Calculated properties

Calculations on monoclinic Sm2MnTiO6 (space group P2_1/c) with Boltzmann equation in r2SCAN+U yield a wave-like tunneling fraction of the lattice thermal conductivity at 300 K from the Boltzmann transport equation with r2SCAN+U of 12.00 % and a mean relative phonon linewidth at 300 K (BTE, r2SCAN+U) of 3.20 %.

With HSEsol, we obtain for CdBe4Te5 (space group I-4m2) a static k value of 9.

Calculations on cubic V6PdGa (space group Pm-3) with r2SCAN yield a ρ_calc of 7.26 g/cm³, an E_compound − E_competing phases of 21 meV per atom, a cohesive energy of 4.57 eV atom⁻¹ and a density of states at the Fermi level of 1.02 per eV per atom.

Calculations on triclinic Ag2CdSiTe3Se (space group P1) with r2SCAN+rVV10 yield a total magnetic moment per atom of 0.0 Bohr magnetons per atom.

With r2SCAN, we obtain for AlTi3N2 MAX phase (spin-orbit: if heavy) a phonon-limited resistivity at 300 K along the most conductive direction (r2SCAN, with any spin-orbit correction) of 61.36 micro-ohm cm, a r2SCAN electrical resistivity anisotropy ratio (max/min, including any SOC correction) of 1.19, a ρph(77 K) from Ziman's formula (r2SCAN, with any SOC correction) of 3.70 micro-ohm cm, a d ln ρe-ph/dT at T = 300 K (r2SCAN, SOC-corrected where applicable) of 0.474 % per K, an electron transport relaxation time τtr at 300 K (Drude model, r2SCAN, incl. any SOC correction) of 10.2 fs and a Drude plasma energy at the r2SCAN level, with any correction for the spin-orbit interaction of 2.72 eV.

Calculations on the (10-12) surface of ZrSn2O6 (space group P-31m) with r2SCAN yield a γ_surf of 1.3 J/m².

Calculations on rhombohedral Pb4SnTeS4 (space group R3m) with r2SCAN+rVV10 yield a volume of 27 Å^3/atom.

With AMSET without the carriers' screening of phonons (r2SCAN's bands fitted to HSE06's, with spin-orbit coupling), we obtain for monoclinic ordered InSe0.75S0.25 (space group Cm) (temperature: 300, bands: hse06, carriers: electrons, doping: 19) an AMSET-calculated electron mobility μe at 300 K of 489 cm² V⁻¹ s⁻¹, an electron drift mobility along the second-best axis at T = 300 K from AMSET of 448 cm² V⁻¹ s⁻¹, a relative contribution of polar optical phonons to electron scattering in the pure crystal at 300 K of 97 %, a polar optical phonon scattering rate of electrons in the pure crystal at 300 K of 23.4 per ps, an electron drift mobility μ computed using AMSET at a carrier density of 10¹⁹ cm⁻³ and 300 K of 227 cm² V⁻¹ s⁻¹ and an electrical conductivity at an electron concentration of 10¹⁹ cm⁻³ and 300 K (AMSET) of 363 S/cm.

Calculations on triclinic IrAs2 (space group P-1) with r2SCAN+D4 yield a current spin polarisation (positive for majority spin) of 0.00 %, a root-mean-square Fermi speed ⟨v_F²⟩^(1/2) of 4.74 10⁵ m/s, a minimum plasma energy ħω_p over all directions of 1.93 eV, a highest plasma frequency ωp in any direction of 3.10 eV, a ρλ of 40.5 10⁻¹⁶ Ω m² and a ρλ figure of merit along the optimum axis of 27.3 10⁻¹⁶ Ω m².

With r2SCAN+rVV10, we obtain for tetragonal Ga4SnSb2Se (space group I-4) (temperature: 300) a r2SCAN-BTE phonon thermal conductivity at 300 K, maximised over all directions of 9.07 W m-1 K-1, an average lattice thermal conductivity κL at 300 K without isotope scattering (Boltzmann transport equation, r2SCAN) of 8.82 W m-1 K-1, a Γ_4ph/Γ_total of heat-carrying phonons at 300 K (r2SCAN, BTE) of 11.0 %, a r2SCAN BTE mean free path Λ50 at 50% thermal conductivity accumulation at 300 K of 102.3 nm, a lattice thermal conductivity along the a axis at 300 K from the Boltzmann transport equation with r2SCAN of 9.07 W m-1 K-1 and a lattice contribution to the thermal conductivity along b at 300 K (Boltzmann transport, r2SCAN meta-GGA) of 9.07 W m-1 K-1.

With phonons at Γ and the response to a field (r2SCAN+rVV10), we obtain for tetragonal Al2TeS2 (space group I4_1md) a relative permittivity εr (static, AMSET input) of 7.5 and an effective polar phonon energy of 41 meV.

With Boltzmann equation in PBEsol, we obtain for BeTe (space group F-43m) (temperature: 300) an average phonon thermal conductivity at 300 K from Boltzmann transport with the PBEsol functional of 84.52 W m-1 K-1, a phonon thermal conductivity κph in the direction where it is lowest, from the Boltzmann equation with the PBEsol functional at 300 K of 84.52 W m-1 K-1, a ratio of κph in the most conductive direction to that in the least conductive (300 K, Boltzmann equation, PBEsol) of 1.00, a mean relative phonon linewidth at 300 K (BTE, PBEsol) of 0.16 % and a relative contribution of phonon coherences to the lattice thermal conductivity at 300 K (BTE, PBEsol) of 0.25 %.

With r2SCAN, we obtain for cubic Cu3Ga (space group Fm-3m) a total magnetic moment per atom of 0.0 Bohr magnetons per atom.

Calculations on orthorhombic BaSbO2Cl (space group Cmcm) with r2SCANh yield a volume of 21 Å^3/atom. Measurements on it find a volume of 20.63 Å³/atom (diffraction).

With HSE06, we obtain for Ca4CdS5 (space group R3m) a lattice thermal conductivity along the a axis at 300 K from the Boltzmann transport equation with HSE06 of 7.87 W m-1 K-1, a b-axis lattice thermal conductivity at 300 K (HSE06, phonon BTE) of 7.87 W m-1 K-1, a component of the lattice thermal conductivity tensor along c at 300 K (DFT-HSE06, BTE) of 2.78 W m-1 K-1, a phonon mean free path at which the normalized cumulative κL reaches 0.5 (BTE with HSE06, T = 300 K) of 20.6 nm, an average isotopically pure lattice thermal conductivity at 300 K (BTE, HSE06) of 6.25 W m-1 K-1 and a fraction of the scattering of heat-carrying phonons arising from four-phonon (4ph) processes in an HSE06 Boltzmann transport calculation at 300 K of 10.9 %.

With HSE06, we obtain for cubic HfNb2O7 (space group Pa-3) a calculated band gap of 5.4 eV.

Calculations on monoclinic Ni2Te3O8 (space group C2/c) with Boltzmann equation in r2SCAN+U (remark: without scattering by spins) yield a r2SCAN+U anisotropy ratio (max/min) of the lattice thermal conductivity at 300 K of 1.28, a lowest directional κL at 300 K (r²SCAN+U) of 3.34 W m-1 K-1 and a Tr(κph)/3 at 300 K from the phonon Boltzmann equation at the r2SCAN+U level of 3.68 W m-1 K-1.

Calculations on La3ZnSi3 (space group Cmcm) with r2SCAN yield a total magnetic moment per atom of 0.1 Bohr magnetons per atom.

With HSE06, we obtain for Ca2P2Se6 (space group P21/c) a calculated band gap of 3.2 eV.

Calculations on hexagonal Sm3MnGaS7 (space group P6_3) with r2SCAN (remark: without scattering by spins) yield a lattice thermal conductivity along the a axis at 300 K from the Boltzmann transport equation with r2SCAN of 1.51 W m-1 K-1, a lattice contribution to the thermal conductivity along b at 300 K (Boltzmann transport, r2SCAN meta-GGA) of 1.51 W m-1 K-1, a lattice contribution to the c-axis thermal conductivity at 300 K from Boltzmann transport theory at the r2SCAN level of 2.39 W m-1 K-1, an average lattice thermal conductivity κL at 300 K without isotope scattering (Boltzmann transport equation, r2SCAN) of 1.83 W m-1 K-1 and a r2SCAN-BTE phonon thermal conductivity at 300 K, maximised over all directions of 2.39 W m-1 K-1.

Calculations on orthorhombic ScTeBr (space group Pmmn) with r2SCAN yield a ρ_calc of 4.40 g/cm³, an E_compound − E_competing phases of 19 meV per atom and a cohesive energy of 4.20 eV atom⁻¹.

Calculations on tetragonal KSn (space group I4_1/acd) with perturbation theory (r2SCAN) yield an ε∞ used in AMSET of 8.8.

With HSE06, we obtain for monoclinic perovskite BiScO3 (remark: with a line 93% as strong at 288 cm⁻¹) a ν (strongest IR line, HSE06) of 343 cm^-1.

Calculations on the (001) facet of monoclinic SrIn2As2 (space group P2/m) with r2SCAN yield a γ_surf of 0.5 J/m².